BEEF-vdW run on CaF2-type nickel disilicide, +3% uniaxial strain along [110], other dimensions held finished: density of states within about 0.2 eV of the Fermi level = 0.317 states/eV per atom, mean Fermi velocity = 6.837 10⁵ m/s, Drude plasma energy (mean over directions) = 5.796 eV, resistivity times mean free path, ρλ (mean over directions) = 12.01 10⁻¹⁶ Ω m², energy relative to the unstrained cell = 7.518 meV/atom, uniaxial stress, positive in tension = 5.761 GPa; vs observed: unstrained NiSi2 (Fm-3m): plasma energy 4.6 eV (Drude fit to optical constants)
LAK run on PdAu₂Zn₂ (space group R3̄m), at 4.5 GPa finished: density of states within about 0.2 eV of the Fermi level = 0.207 states/eV per atom
DFT-r2SCAN run on TiNb2Ru5Al2 (space group P4/mmm) finished: density of states within about 0.2 eV of the Fermi level = 0.379 states/eV per atom
optB88-vdW run on BaPdGe₃ (space group I4mm), -3% uniaxial strain along [110], other dimensions held finished: density of states within about 0.2 eV of the Fermi level = 0.400 states/eV per atom, energy relative to the unstrained cell = 7.080 meV/atom, uniaxial stress, positive in tension = -3.601 GPa
MS-B86bl run on V₃Ag (space group Cmmm), on the lattice of V3Zn finished: density of states within about 0.2 eV of the Fermi level = 0.891 states/eV per atom, mean Fermi velocity = 3.245 10⁵ m/s
DFT-HSE06 run on HfTiGe (space group I4/mmm) finished: density of states within about 0.2 eV of the Fermi level = 0.731 states/eV per atom
DFT-r2SCAN run on WCdInF₆ (space group P312) (remark: doubtful: a missing or small moment may come from starting with too little spin, or none) finished: density of states within about 0.2 eV of the Fermi level = 1.291 states/eV per atom
HSE03 run on SrPt₂SiAl (space group I4̄m2) finished: density of states within about 0.2 eV of the Fermi level = 0.433 states/eV per atom
MS-PBEl run on Nb₄CN (space group C2/m) finished: density of states within about 0.2 eV of the Fermi level = 0.420 states/eV per atom
DFT (LDA) run on Y2B (space group R-3m), on the lattice of Y2C finished: density of states within about 0.2 eV of the Fermi level = 1.622 states/eV per atom, mean Fermi velocity = 2.027 10⁵ m/s
rVV10 run on TiPtS₃Se (space group P3m1), +0.8% biaxial strain in the (0001) plane finished: density of states within about 0.2 eV of the Fermi level = 0.314 states/eV per atom, energy relative to the unstrained cell = 1.246 meV/atom, mean in-plane stress, positive in tension = 1.203 GPa
SG4 run on Sc₂ZnAl (space group P4/mmm) finished: density of states within about 0.2 eV of the Fermi level = 0.621 states/eV per atom, mean Fermi velocity = 3.515 10⁵ m/s
HSEsol run on CaAuSi (space group P6̄m2) (remark: doubtful: it relaxed to a cell whose proportions differ from the given one's by over 8%) finished: density of states within about 0.2 eV of the Fermi level = 0.268 states/eV per atom, mean Fermi velocity = 7.770 10⁵ m/s
DFT-HSE06 run on TiNbC₂ (space group R3m), on the lattice of TiCrC2 finished: density of states within about 0.2 eV of the Fermi level = 0.289 states/eV per atom, mean Fermi velocity = 4.910 10⁵ m/s
DFT-HSE06 run on TiZrTa₂N₄ (space group Pmm2) finished: density of states within about 0.2 eV of the Fermi level = 0.244 states/eV per atom
MS0 run on IrNiCu (space group I4mm), at 10 GPa finished: density of states within about 0.2 eV of the Fermi level = 1.103 states/eV per atom, mean Fermi velocity = 3.201 10⁵ m/s